DFT results

Task: estimate the rVV10 result for TaSnPtS6 [Cm] (remark: without LO-TO splitting).
Answer: ω_max(Γ) 332 cm-1

Task: estimate the GGA-PBEsol result for Zr2CdZn6 [P6/mmm] (remark: without LO-TO splitting).
Answer: ω_max(Γ) 226 cm-1

Q: What does r2SCAN+D3(BJ) give for Hf2TiS2Se4 [P3m1] ((0001) in-plane biaxial strain of -4.5%) (remark: without LO-TO splitting)?
A: The ω_max(Γ) is 352 cm-1.

Q: What does GGA-PBEsol give for CsRbK4Te2H2 [I4/mmm] (uniaxial strain ∥ [110]: -4.5%, transverse dimensions constant) (remark: without LO-TO splitting)?
A: The ω_max(Γ) is 853 cm-1.

Task: estimate the PET-OMat-S (machine-learned potential) result for Zn3Ga2O6 [R3m] (remark: without LO-TO splitting).
Answer: ω_max(Γ) 621 cm-1

Q: What does r²SCAN give for GaAl2B2N5 [Imm2] (remark: without LO-TO splitting)?
A: The ω_max(Γ) is 1000 cm-1.

Q: What does r²SCAN give for SrPt3Al2 [P6/mmm] (remark: without LO-TO splitting)?
A: The ω_max(Γ) is 372 cm-1.

Task: estimate the SevenNet-l3i5 (machine-learned potential) result for Ti4AlC2Se [P-6m2] (remark: without LO-TO splitting).
Answer: ω_max(Γ) 551 cm-1

Q: What does GGA-PBEsol give for Ti5Ru [Cmmm] (uniaxial strain ∥ [100]: +3%, transverse dimensions constant) (remark: without LO-TO splitting)?
A: The ω_max(Γ) is 245 cm-1.

Q: What does GGA-PBEsol give for ScNi [Pm-3m] (remark: without LO-TO splitting)?
A: The ω_max(Γ) is 199 cm-1.

Task: estimate the r²SCAN result for Sr2Au3Ge [R-3m] ((0001) in-plane biaxial strain of +0.75%) (remark: without LO-TO splitting).
Answer: ω_max(Γ) 144 cm-1

Q: What does SevenNet-l3i5 (machine-learned potential) give for Na4OBrI [I4mm] (remark: without LO-TO splitting)?
A: The ω_max(Γ) is 366 cm-1.

Q: What does PET-OMat-S (machine-learned potential) give for BaPtZn2Si [I4mm] (remark: without LO-TO splitting)?
A: The ω_max(Γ) is 271 cm-1.

Task: estimate the GGA-PBEsol result for Ir2ZnAl [P4/mmm] (remark: without LO-TO splitting).
Answer: ω_max(Γ) 365 cm-1

Q: What does PET-OMat-S (machine-learned potential) give for Ba2PdLi [R3m] (remark: without LO-TO splitting)?
A: The ω_max(Γ) is 323 cm-1.

Task: estimate the HSE06 result for AlB2-type ZrB2 [P6/mmm] ([0001], [1-100] shear strain component = +4.5%) (remark: without LO-TO splitting).
Answer: ω_max(Γ) 804 cm-1

Task: estimate the GGA-PBEsol result for InAg4Sn [C2/m] (cell parameters taken from AuAg4Sn) (remark: without LO-TO splitting).
Answer: ω_max(Γ) 196 cm-1

As measured, unstrained Si (4-layer polytype, P63/mmc) has a highest zone-centre phonon of 516 cm⁻¹ (powder, Raman at room temperature).
Task: estimate the PET-MAD-S 1.6 (machine-learned potential) result for hexagonal diamond Si [P63/mmc] (uniaxial strain ε = -1% along [0001]) (remark: without LO-TO splitting).
Answer: ω_max(Γ) 515 cm-1

Q: What does HSE06 give for TiNiSb [P4/nmm] (remark: without LO-TO splitting)?
A: The ω_max(Γ) is 249 cm-1.

Q: What does GGA-PBEsol give for LiNbO3-type ZnTiO3 [R3c] ((0001) in-plane biaxial strain of -1.5%) (remark: without LO-TO splitting)?
A: The ω_max(Γ) is 783 cm-1.

Task: estimate the GGA-PBEsol result for CaSnO3 [Imma] (remark: without LO-TO splitting).
Answer: ω_max(Γ) 719 cm-1

Q: What does PET-OMat-S (machine-learned potential) give for Hg2Mg2STe2Se [Amm2] (remark: without LO-TO splitting)?
A: The ω_max(Γ) is 296 cm-1.

Task: estimate the r²SCAN result for Hg2Zn4SeTe5 [P3m1] (remark: without LO-TO splitting).
Answer: ω_max(Γ) 217 cm-1

Task: estimate the HSE06 result for LaNi2B2C [I4/mmm] (cell parameters taken from LaIr2B2C) (remark: without LO-TO splitting).
Answer: ω_max(Γ) 1157 cm-1

Q: What does vdW-DF-cx give for Ba2SrSb2 [P-3m1] (remark: without LO-TO splitting)?
A: The ω_max(Γ) is 125 cm-1.

Q: What does vdW-DF2 give for antiperovskite Ca3SnO [Pm-3m] ((111) in-plane biaxial strain of +0.75%) (remark: without LO-TO splitting)?
A: The ω_max(Γ) is 276 cm-1.

Q: What does PET-OMat-S (machine-learned potential) give for Ti6PtTe2 [P-62m] (remark: without LO-TO splitting)?
A: The ω_max(Γ) is 288 cm-1.

Task: estimate the PET-OMat-S (machine-learned potential) result for TaNbSi2C4 [P3m1] ((10-10) in-plane biaxial strain of -1.5%) (remark: without LO-TO splitting).
Answer: ω_max(Γ) 744 cm-1

Task: estimate the MACE-MPA-0 (machine-learned potential) result for In2MnZnF6 [Fm-3m] (+2% biaxial strain in the (110) plane, other dimensions held) (remark: without LO-TO splitting).
Answer: ω_max(Γ) 393 cm-1

Q: What does MACE-MPA-0 (machine-learned potential) give for Zr4CdAg [P4/mmm] (remark: without LO-TO splitting)?
A: The ω_max(Γ) is 179 cm-1.

Q: What does GGA-PBEsol give for ZrRh2Li [P4/mmm] (remark: without LO-TO splitting)?
A: The ω_max(Γ) is 456 cm-1.

Q: What does HSE06 give for SrRuCoAs2 [I-4m2] (remark: without LO-TO splitting)?
A: The ω_max(Γ) is 313 cm-1.